First-principles data

At the revPBE level, In [I4/mmm] shows a longitudinal sound velocity of 2.37 km s⁻¹, a vT of 0.784 km s⁻¹ and a θD of 85.9 K. Experiment gives it a longitudinal speed of sound of 2.46 km/s (298 K), a transverse speed of sound of 0.91 km/s and a Debye temperature of 108 K (tetragonal, 0 K, calorimetric).

According to RPBE, ZnWO4 [P2/c] (remark: it relaxed far from the starting structure) has a longitudinal sound velocity of 2.92 km s⁻¹, a vT of 1.71 km s⁻¹ and a θD of 134 K.

According to MS2, bromargyrite (silver bromide) has a longitudinal sound velocity of 2.94 km s⁻¹, a vT of 1.17 km s⁻¹ and a θD of 135 K. In experiments on it, the longitudinal speed of sound is 3.06 km/s (low temperature, LA phonon velocity near zone centre) and the Debye temperature is 140 K (calorimetric, fit at T near theta/2).

According to BLYP, α-scandium has a longitudinal sound velocity of 5.57 km s⁻¹, a vT of 3.19 km s⁻¹ and a θD of 361 K. In the lab, Sc (P63/mmc) shows a longitudinal speed of sound of 5.57 km/s, a transverse speed of sound of 3.07 km/s and a Debye temperature of 359 K (hex, low-temperature value).

According to BLYP, rutile SnO2 [P42/mnm] has a longitudinal sound velocity of 6.41 km s⁻¹, a vT of 3.56 km s⁻¹ and a θD of 490 K. Experiment gives it a longitudinal speed of sound of 6.95 km/s (cassiterite), a transverse speed of sound of 3.81 km/s and a Debye temperature of 555 K (single crystal, from elastic constants, from ultrasonic elastic constants).

At the LDA level, divanadium carbide [Pbcn] shows a longitudinal sound velocity of 8.64 km s⁻¹, a vT of 4.67 km s⁻¹ and a θD of 711 K. In the lab, VC0.5 (alloy, orthorhombic, Pbcn) shows a Debye temperature of 490 K (calorimetric).

At the r²SCAN+D4 level, zinc oxide shows a longitudinal sound velocity of 6.00 km s⁻¹, a vT of 2.67 km s⁻¹ and a θD of 394 K. Experimentally, it has a longitudinal speed of sound of 6400 m/s (hexagonal, point group 6mm, single crystal, extensional mode), a transverse speed of sound of 2.84 km/s (293 K) and a Debye temperature of 416 K (wurtzite, calorimetric, low-temperature limit).

According to RPBE, vanadium aluminum carbide MAX phase [P6_3/mmc] has a longitudinal sound velocity of 8.36 km s⁻¹, a vT of 5.17 km s⁻¹ and a θD of 736 K. Experimentally, it has a longitudinal speed of sound of 7.989 km/s (polycrystal, ultrasonic speeds of sound), a transverse speed of sound of 4.913 km/s (polycrystal, ultrasonic speeds of sound) and a Debye temperature of 658 K (211 MAX phase, calorimetric).

At the optB86b-vdW level, palladium shows a longitudinal sound velocity of 4.58 km s⁻¹, a vT of 2.02 km s⁻¹ and a θD of 273 K. When it is measured, the longitudinal speed of sound is 4.57 km/s (ultrasonic), the transverse speed of sound is 1900 m/s (fcc) and the Debye temperature is 274 K (low-temperature value).

At the revPBE level, LiAlO2 [P41212] shows a longitudinal sound velocity of 7.95 km s⁻¹, a vT of 4.58 km s⁻¹ and a θD of 678 K. Measurements on LiAlO2 (phase not stated) find a Debye temperature of 676 K (calorimetric, low-temperature heat capacity).

According to PBE+D3, 1T-chromium ditelluride (remark: D3 may have made this false) has a longitudinal sound velocity of 3.36 km s⁻¹, a vT of 1.84 km s⁻¹ and a θD of 208 K.

According to LAK, Ti3AlC2 [P63/mmc] has a longitudinal sound velocity of 9.23 km s⁻¹, a vT of 5.80 km s⁻¹ and a θD of 810 K. In the lab, Ti3AlC2 (P63/mmc) shows a longitudinal speed of sound of 8880 m/s, or 8.88 km/s (312 MAX phase), a transverse speed of sound of 5.44 km/s (polycrystal, ultrasonic pulse-echo) and a Debye temperature of 758 K (312 MAX phase, from elastic constants).